DFT results

With LDA, we obtain for MgTe (space group R3m) a mean atomic volume of 33.1 Å^3/atom. Experiment gives MgTe (P63mc) a volume of 33.00 Å³/atom (diffraction). With r2SCAN, we obtain for NbV7B8 (space group C2) (+3% biaxial strain in the (001) plane) a mean atomic volume of 9.8 Å^3/atom. With HSE06+D3, we obtain for C5H13Cl3N2Zn (space group P2_1) (P = 6 GPa) a mean atomic volume of 8.7 Å^3/atom. Experiment gives C5H13Cl3N2Zn (P21) at ambient pressure a volume of 11.21 Å³/atom (293 K, diffraction). Calculations on KCdFBrCl (space group Cm) with r2SCAN yield a mean atomic volume of 26.1 Å^3/atom. With PBEsol, we obtain for Ga3BP4 (space group Amm2) a mean atomic volume of 17.8 Å^3/atom. Calculations on NaAl2TaO6 (space group R-3) with HSE06 yield a mean atomic volume of 10.9 Å^3/atom. Calculations on MnFe2Al3 (space group Cmmm) (P = 4 GPa) with PBEsol yield a mean atomic volume of 11.6 Å^3/atom. With PBEsol, we obtain for CuInF4 (space group P-43m) (P = 4 GPa) a mean atomic volume of 15.7 Å^3/atom.